According to rev-vdW-DF2, BaCaZnSe3 (Cmcm) (remark: doubtful: it includes the strain energy of another functional's geometry) has a ΔE_f of -1.64 eV per atom.

According to r2SCAN, In2Al3N5 (R3m) (+1% biaxial strain in the (0001) plane) has a static relative permittivity of 10.0.

According to HSE06, Sc2Te2Se (Cc) has a ΔE_f of -1.57 eV per atom.

According to vdW-DF-cx, Rh7In (Fm-3m) has a calculated band gap E_g of 0.00 eV.

At the r2SCAN level, CdZn4Se5 (R3m) shows a mean atomic volume of 23.9 A^3/atom.

According to SevenNet-0+D3(BJ) (machine-learned potential), Sn2GeSiO8 (C2/m) has a bulk elastic modulus of 229 GPa.

At the WC level, half-Heusler magnesium silver antimonide shows a mean atomic volume of 23.2 A^3/atom. Experimentally, MgAgSb (I-4c2) has a volume of 22.27 Å³/atom (diffraction).

At the HSE06 level, YCu (Pm-3m) shows a N(E) within ~0.4 eV of E_F of 0.501 states/eV per atom.

According to HSE06, diiron silicide (P-3m1) (+1.5% shear strain between [0001] and [11-20]) has a calculated band gap E_g of 0.00 eV.

According to PBEsol, copper (R-3m) has a N(E) within ~0.2 eV of E_F of 0.306 states/eV per atom, a Fermi-surface average of v_F of 10.07 10⁵ m/s, a direction-averaged ω_p of 8.703 eV, an unscreened plasma energy in the basal plane of 8.694 eV, a Drude plasma frequency for light polarized along c of 8.720 eV and a ρ_0λ averaged over transport directions of 6.799 10⁻¹⁶ Ω m². In the lab, Cu (Fm-3m) shows a plasma energy of 9.3 eV (bulk, Drude parameter), a plasma energy of 8.88 eV (Drude fit to measured dielectric function) and a plasma energy of 8.4 eV (300 K, infrared Drude fit).

At the rVV10 level, SnSeTe (P6_3mc) (remark: doubtful: it relaxed to a cell whose proportions differ from the given one's by over 8%) shows a frequency of the lowest Γ-point optical mode (negative values denote imaginary frequencies) of 14.72 cm-1.

According to PET-OMat-S (machine-learned potential), Zr2TiPt3GeSi2 (Imm2) has a polycrystalline transverse sound velocity of 2.693 km s⁻¹ and a θ_D from elastic constants of 337.7 K.

According to r2SCAN, CaSiP2O8 (C2/m) has a conduction-band effective mass of 0.53 m₀.

At the HSE06 level, InGaS2 (P2_1/m) shows a calculated band gap E_g of 1.53 eV.

At the r2SCAN level, Cs2AgAuTe2 (P-6m2) (-1% uniaxial strain along [0001]) shows a frequency of the lowest Γ-point optical mode (negative values denote imaginary frequencies) of 31.69 cm-1.

According to r2SCAN, 1:2 ordered perovskite barium calcium tantalate (+3% shear strain between [1-100] and [11-20]) has a static relative permittivity of 50.4. In the lab, unstrained Ba3CaTa2O9 (P-3m1) shows a static permittivity of 30 (ceramic, at microwave frequency).

According to HSE06, Ga5PAs4 (I-4m2) (+1.6% biaxial strain in the (001) plane) has an out-of-plane strain normal to (001) of -1.367 %.

At the MEAM (force field) level, Cr2Mn (Cmcm) (+1.6% biaxial strain in the (010) plane, other dimensions held) shows a frequency of the lowest Γ-point optical mode (negative values denote imaginary frequencies) of 100.3 cm-1.

At the r2SCAN level, Pb2Cd2SeSTe2 (Pm) (remark: without LO-TO splitting) shows a highest phonon wavenumber at q = 0 (without LO–TO splitting) of 193 cm-1.

According to PET-OMAD-S (machine-learned potential), NbWMo4 (P-1) has a mean atomic volume of 15.7 A^3/atom.

According to r2SCAN, chalcopyrite magnesium silicon diphosphide (I-42d) (-2.25% uniaxial strain along [001], other dimensions held) has a mean nearest-neighbour distance of 2.308 angstrom, a minimum first-shell distance around P of 2.235 angstrom and a largest P–ligand distance in the first coordination shell of 2.235 angstrom.

At the vdW-DF2 level, WTiSiC3 (P3m1) shows a ΔE_f of -0.02 eV per atom.

According to PBEsol, NbAuAl2 (P4/mmm) (+2% biaxial strain in the (100) plane) has a frequency of the lowest Γ-point optical mode (negative values denote imaginary frequencies) of 71.67 cm-1.

According to BLYP, ZnVGe (P4/nmm) has a mean atomic volume of 16.1 A^3/atom.